Simulation summary

PET-OMat-S (machine-learned potential) run on NbMnB₂ in No. 38, (010)-oriented surface, 4.8 Å film finished: γ_surf = 3.17 J m-2
RPBE run on Li₃InGa in No. 160, (112̄0)-oriented surface, 11.5 Å film finished: γ_surf = 0.64 J m-2
MACE-MPA-0 (machine-learned potential) run on MgZnGe₂O₆ in No. 146 finished: elastic tensor component C44 = 48.69 GPa, Poisson's ratio (Hill) = 0.302, speed of sound (longitudinal, polycrystalline) = 6.895 km s⁻¹, transverse wave speed cT in a polycrystalline solid = 3.675 km s⁻¹, Debye temperature derived from elastic moduli = 563.5 K
PET-OMat-S (machine-learned potential) run on TaNb₂Ru₉ in No. 164 finished: enthalpy of formation = -0.13 eV atom⁻¹
DFT-PBEsol run on KNaLi₆Pb₂O₈ in No. 1 finished: calculated energy gap = 1.57 eV
DFT (LDA) run on Bi2TiMoO8 in C2, neutral O vacancy (site 2 of 4), 24-atom cell, from the pure elements (remark: doubtful: it includes the strain energy of another functional's geometry) finished: formation energy = 4.20 eV
DFT-PBEsol run on KHg₂ in No. 74, (100)-oriented surface, 10.2 Å film finished: near-Fermi-level density of states (DOS, window half-width ≈ 0.2 eV) = 0.509 states/eV per atom
PET-OMAD-S (machine-learned potential) run on Sn in Fm-3m, (111) surface, 13.7 Å film finished: γ_surf = 0.37 J m-2 [measured: Sn (I41/amd): mean surface energy 0.685 J/m² (in Sn vapour, wire stretching)]
HSEsol run on SnO2 in P3221, (0001) surface, 10.4 Å film finished: E_vac − E_VBM = 8.63 eV [measured: SnO2 (rutile, P42/mnm): ionisation energy 8.5 eV]
vdW-DF run on K₄PtPd in No. 166, (112̄0)-oriented surface, 8.0 Å film finished: E_vac − E_VBM = 2.52 eV
DFT-PBEsol run on InGaAlAs₃ in No. 44, (010)-oriented surface, 4.2 Å film finished: E_vac − E_VBM = 5.26 eV
DFT (LDA) run on InSbSe₃, neutral antimony-on-indium antisite in a sheet, 20-atom cell (remark: doubtful) finished: work function φ = 5.60 eV
DFT (LDA) run on InGaO₃ II, (101̄0)-oriented surface, 8.6 Å film finished: calculated energy gap = 1.27 eV [measured: bulk InGaO3 (β-Ga2O3 type, C2/m): band gap 3.3 eV (approximate)]
DFT (LDA) run on PtCu4 in R-3m, neutral Cu vacancy (next to 9 Cu and 3 Pt), 35-atom cell finished: near-Fermi-level density of states (DOS, window half-width ≈ 0.4 eV) = 0.337 states/eV per atom
r2SCAN+D4 run on InGaAl2N4 in Cm, C substituting for N (site 1 of 8), 1 in 16 finished: net spin magnetic moment per cell = 1 μB, highest spin moment of any atom = 0.330 μB
optB88-vdW run on Fe₃Sn, film with its surfaces parallel to the (0001) planes, about 8 Å thick finished: net magnetization = 1.71 μ_B/atom